DFT results

| formula | space group | case | method | remark | result | lab value |
|---|---|---|---|---|---|---|
| Ga7P2As4Sb | Cm | neutral P-on-Ga antisite (site 7 of 7), 42-atom cell | hybrid DFT (HSE06) | - | theoretical largest gap near E_F 0.402 eV; theoretical occupied-unoccupied gap 0.402 eV | - |
| stannite Cu2ZnGeSe4 | I-42m | Ga substituting for Zn, 1 in 4 | hybrid DFT (HSE06) | - | theoretical largest gap near E_F 0.444 eV; theoretical occupied-unoccupied gap 0.000 eV | undoped Cu2ZnGeSe4 (phase not stated): band gap 1.57 eV (300 K, direct, average or recommended value) |
| mercury zinc telluride (HgZnTe₂) | P3m1, no. 156 | chlorine incorporated on the tellurium sublattice (next to 4 Hg), 1/16 substitution | hybrid DFT (HSE06) | - | theoretical largest gap near E_F 0.539 eV; theoretical occupied-unoccupied gap 0.000 eV | - |
| Ag₃Cu₃P₂S₈ | P1, no. 1 | mercury incorporated on the copper sublattice (site 2 of 3), 1/6 substitution | hybrid DFT (HSE06) | - | theoretical largest gap near E_F 1.051 eV; theoretical occupied-unoccupied gap 0.416 eV; cell spin magnetic moment 1 μB; maximum atom-resolved spin moment 0.241 μB | undoped Ag1.5Cu1.5PS4 (alloy, Pmn21): band gap 2.37 eV (diffuse reflectance) |
| In₂AlPSb₂ | Cm, no. 8 | neutral phosphorus on the aluminum site (next to 2 P and 2 Sb), calculated in a cell of 36 atoms | hybrid DFT (HSE06) | - | theoretical largest gap near E_F 0.870 eV; theoretical occupied-unoccupied gap 0.870 eV | - |
| NaC2O2 | P21/c | Ca substituting for Na, 1 in 8 | r2SCAN+rVV10 | - | theoretical largest gap near E_F 2.613 eV; theoretical occupied-unoccupied gap 0.000 eV | - |
| hafnium vanadium fluoride (HfVF₆) | Fm3̄m, no. 225 | neutral fluorine vacancy, calculated in a cell of 32 atoms | PBEsol0 | - | theoretical largest gap near E_F 2.799 eV; theoretical occupied-unoccupied gap 2.799 eV; cell spin magnetic moment 13 μB; maximum atom-resolved spin moment 2.530 μB | - |
| Mg2BeCdS4 | R3m | neutral Be vacancy (site 1 of 2), 64-atom cell | r2SCAN+rVV10 | - | theoretical largest gap near E_F 1.874 eV; theoretical occupied-unoccupied gap 0.480 eV | - |
| rock salt barium oxide | Fm3̄m, no. 225 | - | vdW-DF-cx | - | theoretical largest gap near E_F 2.013 eV; theoretical occupied-unoccupied gap 2.013 eV | band gap 4.2 eV (single crystal) |
| InPS₂Se₂ | P1, no. 1 | tellurium incorporated on the sulfur sublattice (site 1 of 2), 1/12 substitution | DD-RSH-CAM | - | theoretical largest gap near E_F 3.143 eV; theoretical occupied-unoccupied gap 3.143 eV | - |
| Cd₂Zn₂S₃Te | Pm, no. 6 | neutral zinc on the cadmium site (next to 3 S and 1 Te), calculated in a cell of 32 atoms | DFT (LDA) | - | theoretical largest gap near E_F 0.668 eV; theoretical occupied-unoccupied gap 0.668 eV | - |
| lithium lanthanum iron oxide (LiLa₂FeO₆) | R3̄, no. 148 | - | M08-HX | not the ground state | theoretical largest gap near E_F 3.940 eV; theoretical occupied-unoccupied gap 3.940 eV; maximum atom-resolved spin moment 3.356 μB | - |